{"compound": "Ba2MgAl2As4", "space_group": "C2/m", "method": "MVS", "computed maximum gap around the Fermi energy [eV]": 0.909, "computed energy gap between occupied and unoccupied states [eV]": 0.909}
{"compound": "RuPdGa2", "space_group": "Fm-3m", "system": "neutral Pd-on-Ga antisite, 32-atom cell, from the pure elements", "method": "HSE06", "remark": "doubtful: it includes the strain energy of another functional's geometry", "E_f [eV]": 0.33}
{"compound": "Cu3AsSe4", "space_group": "I-42m", "system": "Na substituting for Cu (site 2 of 2), 1 in 15", "method": "HSE06", "substitutional energy [eV]": -0.74}
{"compound": "laurionite-type HPbOI", "method": "HSE06", "lattice constant a [Å]": 7.928, "cell length b [Å]": 4.239, "lattice parameter c [Å]": 10.65, "experiment": "a = 7.824, b = 4.211, c = 10.472 Å (diffraction, on the paper's own axes)"}
{"compound": "TiTa2Ru5Al2", "space_group": "P4/mmm", "system": "(110) surface, 8.7 Å film", "method": "rev-vdW-DF2", "remark": "doubtful: it includes the strain energy of another functional's geometry", "surface formation energy [J m⁻²]": 2.66}
{"compound": "NbCo2Al3", "space_group": "P4/mmm", "system": "neutral Nb-on-Al antisite (8-fold site), 24-atom cell", "method": "BLYP", "density of states N(E) averaged over approximately EF ± 0.4 eV [states/eV per atom]": 0.566}
{"compound": "orthorhombic MgHg2S3(0 1 0) surface", "space_group": "Imm2", "system": "film thickness 12.3 Å", "method": "r2SCAN", "E_vac − E_CBM [eV]": 4.86}
{"compound": "cubic Ta3Sn", "space_group": "Pm-3n", "system": "Hf substituting for Ta (Hf_Ta), sublattice concentration 1/24", "method": "PET-OMAD-S (machine-learned potential)", "substitutional energy [eV]": -0.11}
{"compound": "rhombohedral CsYIn2Br6", "space_group": "R3", "system": "Cl substituting for Br (Cl_Br) (site 1 of 2), sublattice concentration 1/18", "method": "OFR2", "remark": "doubtful: it includes the strain energy of another functional's geometry", "substitutional energy [eV]": -0.26}
{"compound": "orthorhombic MgZr3Ir2NiGa2", "space_group": "Amm2", "method": "HSE06", "remark": "doubtful: it includes the strain energy of another functional's geometry", "heat of formation [eV/atom]": -0.80}
{"compound": "rhombohedral ordered Cd0.5Zn0.5Te", "space_group": "R3m", "system": "neutral Te vacancy (V_Te) (site 5 of 8), 48-atom host supercell", "method": "PBEsol", "mean outward NN displacement Δr around the defect [Å]": -0.669, "largest host-atom relaxation distance [Å]": 0.971}
{"compound": "orthorhombic SrCuZn3(1 0 0) surface", "space_group": "Cmcm", "system": "film thickness 6.0 Å", "method": "HSE06", "workfunction [eV]": 3.35}
{"compound": "NaLi4NBr2", "space_group": "R-3m", "system": "(11-20) surface, 7.6 Å film", "method": "HSE06", "computed minimum direct energy gap [eV]": 2.180}
{"compound": "orthorhombic Ga5N2P3(1 0 0) surface", "space_group": "Imm2", "system": "film thickness 5.4 Å", "method": "r2SCAN", "surface formation energy [J m⁻²]": 0.95}
{"compound": "tetragonal IrNi4Zn5", "space_group": "P4/mmm", "method": "BEEF-vdW", "density of states N(E) averaged over approximately EF ± 0.2 eV [states/eV per atom]": 0.404}
{"compound": "CaCoNi2Ga4", "space_group": "R-3m", "system": "(11-20) surface, 4.0 Å film", "method": "r2SCAN", "mean distance to the closest neighbouring atom [Å]": 2.464, "distance between the top and bottom atomic planes of the slab [Å]": 2.411, "smallest interatomic separation [Å]": 2.369}
{"compound": "orthorhombic ordered Hf0.5Zr0.375Ti0.125(1 1 0) surface", "space_group": "Pmn21", "system": "film thickness 10.6 Å", "method": "MVS", "workfunction [eV]": 3.54}
{"compound": "K2GeF6", "space_group": "Fm-3m", "system": "(111) surface, 14.2 Å film", "method": "PBEsol", "ionisation energy [eV]": 8.22}
{"compound": "FeAsO4", "space_group": "C2", "system": "Mn substituting for Fe, 1 in 4", "method": "PBEsol", "total magnetic moment per cell [μB]": 1, "largest local magnetic moment (spin contribution) [μB]": 3.684}
{"compound": "SrHOBr", "space_group": "C2/m", "system": "(010) surface, 6.4 Å film", "method": "HISS", "computed band gap [eV]": 5.87}
{"compound": "rhombohedral Ir3Sn4(10-11) surface", "space_group": "R-3m", "system": "film thickness 3.6 Å", "method": "rev-vdW-DF2", "density of states N(E) averaged over approximately EF ± 0.2 eV [states/eV per atom]": 0.698}
{"compound": "tetragonal ordered SrS0.2Se0.8(1 0 0) surface", "space_group": "I4/mmm", "system": "film thickness 8.7 Å", "method": "LDA", "E_vac − E_CBM [eV]": 2.59}
{"compound": "monoclinic CaMnF6(1 0 0) surface", "space_group": "C2/m", "system": "film thickness 7.8 Å", "method": "HSEsol", "remark": "doubtful: it includes the strain energy of another functional's geometry", "surface formation energy [J m⁻²]": 0.29}
{"compound": "tetragonal TiRu6Al5", "space_group": "I4/mmm", "system": "neutral Ru vacancy (V_Ru) (next to 6 Al and 2 Ti), 24-atom host supercell", "method": "r2SCAN", "mean outward NN displacement Δr around the defect [Å]": 0.000, "largest host-atom relaxation distance [Å]": 0.035}
{"compound": "tetragonal MgNi2In", "space_group": "P4/mmm", "system": "neutral Ni vacancy (V_Ni), 32-atom host supercell", "method": "r²SCAN-L", "density of states N(E) averaged over approximately EF ± 0.4 eV [states/eV per atom]": 0.537}
{"compound": "HfCoSi", "space_group": "Pnma", "system": "(001) surface, 7.0 Å film", "method": "HSE06", "workfunction [eV]": 3.77}
{"compound": "cubic CoPd7", "space_group": "Fm-3m", "system": "neutral Pd vacancy (V_Pd) (next to 12 Pd), 32-atom host supercell", "method": "r2SCAN", "largest local magnetic moment (spin contribution) [μB]": 2.419}
{"compound": "monoclinic Pd8Si2S(1 1 0) surface", "space_group": "C2/m", "system": "film thickness 3.8 Å", "method": "HSE06", "workfunction [eV]": 4.63}
{"compound": "Heusler ErAg2In(1 1 0) surface", "system": "film thickness 7.3 Å", "method": "r2SCAN", "magnetic moment [μ_B/atom]": 0.70}
{"compound": "monoclinic Co5Rh2Ni", "space_group": "Cm", "method": "PBEsol", "lattice constant a [Å]": 4.411, "cell length b [Å]": 2.547, "lattice parameter c [Å]": 16.36, "density [g cm⁻³]": 10.15, "mean distance to the closest neighbouring atom [Å]": 2.463, "mean bond length at the Rh site for 12-fold coordination [Å]": 2.566}
{"compound": "rhombohedral AgBS2", "space_group": "R3c", "method": "DD-r²SCANH", "computed maximum gap around the Fermi energy [eV]": 3.217, "computed energy gap between occupied and unoccupied states [eV]": 3.217}
{"compound": "hexagonal Rh3Cu", "space_group": "P-6m2", "method": "HSE06", "density of states N(E) averaged over approximately EF ± 0.4 eV [states/eV per atom]": 1.042}